tetragonal HfNbC₂ in P4/mmm, tetragonal, neutral point defect V_Nb, cell size N_atoms = 32; r2SCAN meta-GGA; N(E) within ~0.4 eV of EF: 0.231 states/eV per atom
CoNiGeSi in Pmc21, (010) surface, 5.9 Å film; GGA-PBE; work function Φ: 4.3 eV
monoclinic Sn₉Si in Cm, monoclinic, neutral point defect V_Sn (site 7 of 9), Sn-rich case, periodic cell with 30 atoms; PET-OMat-S (machine-learned potential); E_f: 1.3 eV
sinoite (Si₂N₂O), (010)-oriented surface, film 8.3 angstroms in thickness; HSE06 hybrid DFT; calculated smallest direct gap: 4.563 eV
hexagonal CoCu(11-20) in P-6m2, hexagonal, film 3.7 angstroms in thickness; EAM (force field); surface formation energy: 2.0 J m⁻²
orthorhombic PtPd₅Si₃ in Amm2, orthorhombic; GGA-PBE; cell parameter a: 3.575 angstrom; b-axis length: 11.21 angstrom; unit-cell parameter c: 6.527 angstrom; crystal density: 10.31 g/cm3; mean nearest-neighbour (NN) spacing: 2.470 angstrom; smallest interatomic separation: 2.406 angstrom
tetragonal SrTiO₃ in I4/mcm, tetragonal; r2SCAN+D3(BJ)-ATM; cell volume per atom: 12 Å³/atom [measured: volume = 11.84 Å³/atom (diffraction)]
monoclinic Zn₃STe₂ in Cm, monoclinic; PET-MAD-S 1.6 (machine-learned potential); compression modulus: 54 GPa